We ran DFT-r2SCAN on MgCd2Se3 (C2) and found that its mean distance from Cd to its 4 nearest neighbours is 2.687 Å and its mean distance from Mg to its 4 nearest neighbours is 2.606 Å. When Yb substituting for Ba in cubic perovskite BaNbO3 (Pm-3m) (1 in 8) is calculated with DFT-PBEsol (remark: doubtful: the cells may differ in a second way, such as a distortion that only some of them made, so their differences needn't come from the stated change), the mean distance from the doped site to its 12 nearest neighbours is 2.859 Å. When the (100) surface of Sc4SbTe3 (I4/mmm) (5.8 Å film) is calculated with DFT-r2SCAN, the surface energy is 0.33 J/m2. We ran DFT-r2SCAN on a neutral niobium vacancy defect (3-fold site) in orthorhombic Nb5B2As (#69) (relative to the pure elements, supercell of 32 atoms) and found that its formation energy is 3.99 eV. When a nanosheet of stibnite Sb2S3 (#62) (1 layer thick) is calculated with rev-vdW-DF2, the cleavage energy is 0.51 J/m2. We ran GAM on the tetragonal Zr2Sn (001) surface (#139) (14.3 Å thick) and found that its density of states within about 0.2 eV of the Fermi level is 1.695 states/eV per atom. When the orthorhombic InGa4As4Sb (100) surface (#44) (8.3 Å thick) is calculated with PBEsol+D3, the calculated smallest direct gap is 0.791 eV. When trigonal Hf2Nb4CN5 (#156) is calculated with DFT-r2SCAN, the lattice constant a is 3.045 Å and the lattice constant c is 16.54 Å. When a neutral magnesium vacancy defect in orthorhombic MgZr3 (#59) (Mg-rich limit, 32-atom supercell) is calculated with DFT-HSE06 (remark: doubtful: it includes the strain energy of another functional's geometry), the formation energy is 2.86 eV. When the tetragonal RhPdZnGa (110) surface (#99) (12.9 Å thick) is calculated with DFT-PBEsol, the work function is 4.91 eV. We ran HLE17 on W substituting for Y in YVO4 (C2/c) (1 in 4) and found that its net spin moment of the cell is 3.007 μB and its largest spin moment on one atom is 1.147 μB. When a cobalt substitutional on copper in cubic AuCuSi (#216) (1/8 substitution) is calculated with r2SCAN+rVV10, the density of states within about 0.4 eV of the Fermi level is 0.377 states/eV per atom. We ran SevenNet-0 (machine-learned potential) on a cobalt substitutional on copper (site 2 of 2) in tetragonal Cu3SiTe4 (#121) (1/12 substitution) and found that its substitution energy is 0.36 eV. We ran DFT-r2SCAN on the (100) surface of SrPtGe3 (I4mm) (4.5 Å film) and found that its work function is 4.06 eV. We ran r2SCAN+rVV10 on monoclinic Hf3TiS3Se5 (#6) and found that its volume is 23.5 Å³/atom. We ran DFT-r2SCAN on a zinc substitutional on copper (4-fold site) in orthorhombic Cu3InO6 (#65) (1/9 substitution) and found that its density of states within about 0.4 eV of the Fermi level is 0.255 states/eV per atom, its spin polarisation near the Fermi level is -5.36 %, its net spin moment of the cell is 10.72 μB and its largest spin moment on one atom is 0.936 μB. We ran r2SCAN+rVV10 on the neutral hydrogen interstitial in cubic PtPdNi4 (#216) (relative to the pure elements, supercell of 24 atoms) (remark: doubtful: it includes the strain energy of another functional's geometry) and found that its formation energy is 0.19 eV. When the orthorhombic TiIrGe (001) surface (#62) (11.0 Å thick) is calculated with DFT-HSE06, the calculated band gap is 0.00 eV. Measurements on bulk TiIrGe (Pnma) find a band gap of 0 eV (a metal, no gap). When a palladium substitutional on aluminum in tau-MnAl (1/16 substitution) is calculated with DFT-HSE06 (remark: doubtful), the substitution energy is -1.56 eV. When a (001)-cut slab of Pb8Te (thickness ≈ 10 Å) is calculated with DFT-r2SCAN, the work function is 3.86 eV. We ran DFT (LDA) on beta-FeSi2 (remark: doubtful: it includes the strain energy of another functional's geometry) and found that its formation energy is -0.60 eV/atom. As measured, FeSi2 (Cmce) has a formation enthalpy of -19.4 kcal/mol (β-lebeauite, 298 K). When a manganese substitutional on lead in pyrite-type PbO2 (#205) (1/8 substitution) is calculated with DFT-HSE06 (remark: doubtful: it includes the strain energy of another functional's geometry), the substitution energy is -1.39 eV. We ran DFT-r2SCAN on a lead substitutional on sodium in tetragonal NaTl2MnCl6 (#87) (1/5 substitution) and found that its net spin moment of the cell is 21 μB and its largest spin moment on one atom is 3.971 μB. We ran DFT-PBEsol on a (010)-cut slab of CrIrNi (~8 Å thick, indexed on the ordered crystal's axes, outermost Cr replaced by W) and found that its work function is 5.33 eV. When the tetragonal PbB2Se4 (100) surface (#97) (14.8 Å thick) is calculated with DFT (LDA) (remark: doubtful: it includes the strain energy of another functional's geometry), the surface energy is 0.33 J/m2. When an arsenic substitutional on oxygen in tetragonal GdVO4 (#141) (1/24 substitution) is calculated with DFT-PBEsol, the net spin moment of the cell is 43 μB and the largest spin moment on one atom is 6.879 μB. We ran DFT-PBEsol on a (001)-cut slab of FeRh2Al8 (~11 Å thick, indexed on the ordered crystal's axes, outermost Al replaced by In) and found that its density of states within about 0.2 eV of the Fermi level is 0.374 states/eV per atom. We ran DFT-HSE06 on a niobium substitutional on scandium in tetragonal ScZrRh2 (#123) (1/8 substitution) and found that its density of states within about 0.4 eV of the Fermi level is 0.425 states/eV per atom. We ran DFT-r2SCAN on trigonal Ca3Cu2Zn2P4 (#164) and found that its calculated gap between filled and empty levels is 0.182 eV and its calculated widest gap near the Fermi level is 0.204 eV. When a neutral Ge vacancy in CoGeTe (Pbca) (24-atom cell, from the pure elements) is calculated with DFT-r2SCAN, the formation energy is 1.99 eV. We ran r2SCAN+SOC on a silver substitutional on magnesium in tetragonal Mg2YPt9 (#123) (1/4 substitution) and found that its density of states within about 0.4 eV of the Fermi level is 0.774 states/eV per atom. When Au substituting for Pd (site 1 of 2) in D024 TiPd3 (P63/mmc) (1 in 36) is calculated with DFT-PBEsol, the density of states within about 0.4 eV of the Fermi level is 0.541 states/eV per atom.